{"formula": "HfZnLi2H8", "sg": "P-1, #2", "case": "at 5 GPa", "xc": "DFT (PBEsol)", "theoretical band-gap energy [eV]": 1.72}
{"formula": "Sr6SiN2S", "sg": "P4/mmm, #123", "xc": "DFT (PBEsol)", "lowest optical phonon frequency at Γ (imaginary shown as negative) [cm⁻¹]": -76.84}
{"formula": "NbVO4", "sg": "Cmmm", "xc": "DFT (r2SCAN)", "volume [Å3/atom]": 11.0}
{"formula": "Ca2BiNbO6", "sg": "Amm2", "xc": "DFT (PBEsol)", "volume [Å3/atom]": 20.9}
{"formula": "SnGe", "sg": "Pmna", "case": "+0.5% biaxial strain in the (001) plane", "xc": "DFT (r2SCAN)", "longest center-to-vertex distance in the Sn coordination polyhedron [Å]": 2.829, "out-of-plane strain ε⊥ for the (001) orientation [%]": -0.426}
{"formula": "ordered Si0.5Ge0.5", "sg": "P2_1/m, #11", "xc": "DFT (PBE)", "remark": "without LO-TO splitting", "highest optical phonon frequency at Γ [cm⁻¹]": 475, "experiment": "Si0.5Ge0.5 (diamond-type random alloy, Fd-3m): highest zone-centre phonon 490 cm⁻¹ (film, 300 K, Raman scattering)"}
{"formula": "Pb2CGe", "sg": "R3m, #160", "xc": "DFT (PBE)", "bulk elastic modulus [GPa]": 47}
{"formula": "ordered Ta0.5Nb0.5N", "sg": "C2/m, #12", "case": "(001) in-plane biaxial strain of -1.5%", "xc": "DFT (PBEsol)", "average DOS within approximately ±0.2 eV of the Fermi level [states/eV per atom]": 0.183, "strain energy [meV per atom]": 11.35, "half-trace of the in-plane stress tensor (compression negative) [GPa]": -11.44}
{"formula": "NiCoPd2", "sg": "P-6m2, #187", "xc": "SevenNet-0 (machine-learned potential)", "Hill shear modulus [GPa]": 48.33, "modulus of elasticity (Hill average) [GPa]": 131.4, "elastic stiffness constant C11 [GPa]": 213.4, "elastic stiffness constant C12 [GPa]": 126.1, "elastic stiffness constant C13 [GPa]": 112.1, "elastic stiffness constant C33 [GPa]": 287.8}
{"formula": "ordered LaGa0.5Al0.5O3", "sg": "R-3, #148", "case": "using the In2GaAlO6 cell parameters", "xc": "DFT (PBEsol)", "mean nearest-neighbor separation [Å]": 1.974, "La-site bond length averaged over the 6 nearest neighbours [Å]": 2.558}
{"formula": "ordered In0.5Al0.5P0.25As0.75", "sg": "Pmm2, #25", "xc": "DFT (PBEsol)", "volume [Å3/atom]": 24.7}
{"formula": "Co4YCaO7", "sg": "C2, #5", "xc": "PBE+U", "largest atomic spin magnetic moment [μ_B]": 2.770}